First-principles data

CHGNet 0.3.0 (machine-learned potential) predicts that rhombohedral Sb (R-3m) (remark: doubtful: it relaxed to a cell whose proportions differ from the given one's by over 8%) has a volume of 30.7 Å³ per atom. In experiments on it, the volume is 30.14 Å³/atom (diffraction). DFT-HSE06 predicts that Ge3SiO8 (C2/m) has a theoretical minimum direct band gap of 4.122 eV. revTPSS gives V3Sb7 (Im-3m) a DOS within ~0.4 eV of EF of 0.846 states/eV per atom. MACE-MPA-0 (machine-learned potential) gives perovskite MnRbF3 (Pm-3m) (remark: not the ground state) a bulk modulus B of 54 GPa. When it is measured, the bulk modulus is 67.5 GPa (single crystal, 300 K, from measured elastic constants, sound velocity). PET-OMAD-S (machine-learned potential) gives Al2NP (P3m1) a volume of 15.0 Å³ per atom. DFT-PBEsol gives SnRuSr2O6 (I4/m) (-0.5% uniaxial deformation along [001]) a volume of 12.6 Å³ per atom. HSE06@PBE predicts that AsB3O6 (C2) (+3% strain along the [001] axis, no transverse cell relaxation) has a theoretical bandgap of 5.86 eV. SCAN predicts that InN has a ΔEf of -0.08 eV atom⁻¹. Measurements on InN (P63mc) find a formation enthalpy of -21 kJ/mol (wurtzite, 298 K). DFT-PBE gives cubic spinel In2ZnO4 (under biaxial strain of -1% in the (001) plane) a volume of 13.1 Å³ per atom. DFT-PBE gives rock salt ZrN a volume of 12.1 Å³ per atom. Experimentally, ZrN (Fm-3m) has a volume of 11.99 Å³/atom (diffraction). PET-OMat-S (machine-learned potential) gives VTaNb4C2N4 (Cm) (-1% uniaxial deformation along [100]) a volume of 10.8 Å³ per atom. DFT-r2SCAN gives Ru3Nb2Ta (P4/mmm) (biaxially strained by -3.6% in the (100) plane, cell otherwise fixed) a theoretical bandgap of 0.00 eV. GLLB-SC predicts that CaMg2Bi2 (P-3m1) (-1.5% uniaxial strain along [11-20]) has a theoretical bandgap of 1.52 eV. HSE06@PBE gives SrC2N2S2 (C2/c) (-1% biaxial strain in the (001) plane) a theoretical minimum direct band gap of 5.066 eV. DFT-PBE gives TaAlLa2O7 (Cmmm) a mh* (harmonic average over directions) of 1.333 m0. DFT (LDA) predicts that VBiS4 (P2/m) (+0.75% uniaxial deformation along [010]) has a magnetization M of 0.00 μB per atom.